Simulation summary

BaCuScS3 (Cmcm) by HSE06 -> calculated band gap 1.77 eV; vs experimental value: band gap 2.06 eV (powder, diffuse reflection spectroscopy)
orthorhombic Ti4BN2 (Cmcm) by r2SCAN -> calculated band gap 0.00 eV
kesterite copper magnesium tin selenide by r2SCAN+rVV10 -> calculated band gap 0.27 eV
rhombohedral Y6PoO12 (R-3) by DD-r2SCANH with spin-orbit coupling -> calculated band gap 3.74 eV
β-Al2TiO5 (Cmcm) by r2SCANh -> calculated band gap 4.44 eV
chalcopyrite cadmium silicon arsenide by HSEsol -> calculated band gap 1.54 eV; vs experimental value: band gap 1.55 eV (chalcopyrite, at Γ)
rhombohedral Nb2Zr2C3 (R-3m) by r2SCAN+rVV10 -> calculated band gap 0.00 eV
trigonal BiGeSbO6 (P312) by G0W0 with spin-orbit coupling -> calculated band gap 3.79 eV
orthorhombic lithium indium diselenide by HSE06 -> calculated band gap 2.65 eV; vs experimental value: band gap 2.83 eV (298 K)
orthorhombic DyTl2Cl5 (Pnma) by HSE06 (remark: 4f levels left out) -> calculated band gap 4.40 eV
monoclinic Ti3Pb2O8 (P21/m), non-spin-polarized by r2SCANh -> calculated band gap 3.63 eV
rhombohedral Bi3AsTe6 (R3m) by HSE06 (remark: without spin-orbit coupling) -> calculated band gap 0.50 eV
monoclinic Tl4As2S5 (Cm) by r2SCAN+rVV10 -> calculated band gap 1.21 eV
Ni3Mo2O8(TeO3) (C2/m) by r2SCAN+U -> calculated band gap 2.96 eV
RbW2O6 (R3m), no spin by r2SCAN -> calculated band gap 0.00 eV
chalcopyrite silver gallium selenide (I-42d) by DD-RSH-CAM with spin-orbit coupling -> calculated band gap 1.81 eV; vs experimental value: band gap 1.8 eV (powder, optical band gap)
tetragonal LiKSe (P4/nmm) by HSE06 with spin-orbit coupling -> calculated band gap 3.41 eV
tetragonal Al2MgTe4 (I-4) by HSE06 -> calculated band gap 2.98 eV
rock-salt NaCl (Fm-3m) by r2SCAN+rVV10 -> calculated band gap 6.04 eV; vs experimental value: band gap 9.0 eV (approximate value)
tetragonal GaCd2CuTe4 (I-4) by DD-RSH-CAM with spin-orbit coupling -> calculated band gap 1.35 eV
trigonal PtSe2 (platinum diselenide) (P-3m1) by HSE06 -> calculated band gap 0.85 eV; vs experimental value: PtSe2 (1T, P-3m1): band gap 0.62 eV (film, bilayer, scanning tunneling spectroscopy)
Ag6IrF12 (R-3) by HSE06 -> calculated band gap 0.00 eV
orthorhombic ordered SbTe0.5S2.5 (Cmcm) by HSE06+D3 -> calculated band gap 0.54 eV
Cu2ZnGeTe4 (Pmn21) by HSE06 -> calculated band gap 0.56 eV
trigonal Mg2BaP2 (P-3m1) by TASK -> calculated band gap 2.19 eV
rhombohedral CaSbO3 (R3) by HSE06 -> calculated band gap 3.46 eV
orthorhombic Rb2Se5 (P212121) by r2SCAN+rVV10 -> calculated band gap 1.08 eV
Mg6SeS5 (C2/m) by HSE06 -> calculated band gap 3.54 eV
monoclinic CdHg2Se3 (Cc) by HSE06 -> calculated band gap 0.34 eV
orthorhombic WYC2 (Pnma) by r2SCAN -> calculated band gap 0.00 eV
beta-MgMoO4 (C2/m) by HSE06 -> calculated band gap 5.17 eV; vs experimental value: optical gap 4.97 eV (the energy at which the edge's Urbach tails converge, from 100 to 500 K, by optical absorption, on a single crystal)
Ba2GeP2 (P21/c) by HSEsol -> calculated band gap 0.89 eV